trigonal titanium niobium indium carbide (Ti3NbIn2C2) (#156)
functional: DFT (r2SCAN)
imaginary part of the interband dielectric function at 0.5 eV: 40
imaginary part of the interband dielectric function at 0.75 eV: 43
imaginary part of the interband dielectric function at 1 eV: 33
imaginary part of the interband dielectric function at 1.25 eV: 24
imaginary part of the interband dielectric function at 1.5 eV: 24
imaginary part of the interband dielectric function at 2 eV: 20

monoclinic SrAg2In2 intermetallic (#12)
functional: DFT (r2SCAN)
imaginary part of the interband dielectric function at 0.5 eV: 52
imaginary part of the interband dielectric function at 0.75 eV: 32
imaginary part of the interband dielectric function at 1 eV: 28
imaginary part of the interband dielectric function at 1.25 eV: 30
imaginary part of the interband dielectric function at 1.5 eV: 29
imaginary part of the interband dielectric function at 2 eV: 12

CaGdCuSe2S (Cmcm)
functional: DFT (r2SCAN)
cell volume per atom: 22.4 Å^3/atom

tetragonal silver zinc gallium selenide (AgZn2GaSe4) (#121)
functional: hybrid DFT (HSE06)
calculated minimum vertical gap between the valence and conduction bands: 1.84 eV
bandgap calculated with spin–orbit coupling (SOC): 1.76 eV

trigonal Cs3O8Se2Tl (#164)
functional: r2SCAN shifted to the HSE06 gap
refractive index extrapolated to infinite wavelength: 1.71
high-frequency dielectric constant ε∞: 2.93
refractive index at 589 nm: 1.74
long-wavelength Δn: 0.018
optical birefringence at 589 nm: 0.019
Abbe's number: 42

tetragonal yttrium cobalt copper germanide (Y2Co3CuGe4) (#115)
functional: DFT (r2SCAN)
yttrium electric field gradient (Vzz): 2.99 ×10²¹ V/m²
η of the EFG at Y: 0.40
copper electric field gradient (Vzz): 0.69 ×10²¹ V/m²
η of the EFG at Cu: 0.00
magnitude of the Cu quadrupole coupling constant: 3.65 MHz
max. NQR freq. (Cu): 1.83 MHz

Rb2InP2S7 (C2/m)
functional: r2SCAN+rVV10
calculated energy gap: 2.27 eV
observed: Rb2InP2S7 (alpha, monoclinic P2_1/n, P21/c): band gap 3.23 eV (powder, 300 K, UV-vis diffuse reflectance)

tetragonal GaPo2Rb (#140)
functional: r2SCAN+rVV10
electron DOS mass mde: 0.26 m_e
NC (300 K): 3.3e+18 cm^-3
energy distance from the lowest conduction band to the next: 1.83 eV
hole effective mass mh*: 0.65 m_e
hole density-of-states effective mass: 2.2 m_e
valence band effective density of states Nv at room temperature: 8e+19 cm^-3